Formula & Space group & System & Method & Remark & Result & experiment \\
\hline
Janus SnSSe & P3m1 & +3% uniaxial strain along [11-20] & PET-OMAD-S+D3(BJ) (machine-learned potential) & doubtful: it relaxed to a cell whose proportions differ from the given one's by over 8% & mean atomic volume 22 Å³ per atom & - \\
La3CuGeSe7 & P63 & - & r2SCAN+D3(BJ) & - & E$_{form}$ -1.7 eV atom⁻¹ & - \\
Ni$_6$AgSb & P$\bar{6}$m2 & at the lattice parameters of Ni$_6$InSb & DFT (r2SCAN) & - & magnetic moment per atom 0.3 μB per atom & - \\
RbBe$_2$F$_5$ & C2 & under +4.5% shear between [010] and [100] & hybrid DFT (HSE06) & - & calculated direct band gap 9.615 eV & - \\
V2PtS4Se2 & P3m1 & - & r2SCAN+D3(BJ) & - & near-Fermi-level density of states (DOS, window half-width ≈ 0.2 eV) 0.412 states/eV per atom; electron spin polarization in an energy window around E$_F$ 78.16 %; maximum atom-resolved spin moment 1.284 Bohr magnetons & - \\
Ti$_2$Pt$_2$PbSi & R3m & - & PBE0 & - & calculated direct band gap 2.147 eV & - \\
Mg3Cd2HgTe6 & P3m1 & - & PET-MAD-S 1.6 (machine-learned potential) & without LO-TO splitting & top zone-centre optical mode 281 cm^-1 & - \\
Nb$_2$PtAu & P4/mmm & - & rSCAN & - & E$_{form}$ -0.4 eV atom⁻¹ & - \\
NaInO2 & I-42d & - & DFT-PBEsol & doubtful: it relaxed to a cell whose proportions differ from the given one's by over 8%; without LO-TO splitting & top zone-centre optical mode 604 cm^-1 & - \\
Ir$_2$In$_2$Al & C2/m & - & hybrid DFT (HSE06) & - & calculated band-gap energy 0.0 eV & - \\
HfZr3Zn2 & P4mm & - & hybrid DFT (HSE06) & without LO-TO splitting & top zone-centre optical mode 206 cm^-1 & - \\
ordered HgS$_{0.4}$Se$_{0.6}$ & R3m & - & PET-OMAD-S (machine-learned potential) & - & mean atomic volume 27 Å³ per atom & - \\
LiVO$_2$ & P6$_3$/mmc & - & WC & - & calculated band-gap energy 1.0 eV & - \\
HfSe$_2$Cl$_2$ & P$\bar{1}$ & - & r2SCAN+D3(BJ) & - & electron effective mass m* 1.04 m_0 & - \\
NiCu$_2$Sn & P4/mmm & - & DFT (r2SCAN) & - & near-Fermi-level density of states (DOS, window half-width ≈ 0.2 eV) 0.414 states/eV per atom; mean magnitude of the group velocity on the Fermi surface 7.605 10⁵ m/s; Hill-averaged shear modulus G$_H$ 53.70 GPa; Young's modulus (Voigt–Reuss–Hill average) 143.6 GPa; second-order elastic constant C$_{11}$ 195.2 GPa; second-order elastic constant C$_{12}$ 139.6 GPa & - \\
double perovskite Ba$_2$ScTaO$_6$ & - & - & DD-r2SCANH & - & calculated band-gap energy 5.4 eV & band gap 4.66 eV (powder, diffuse reflectance) \\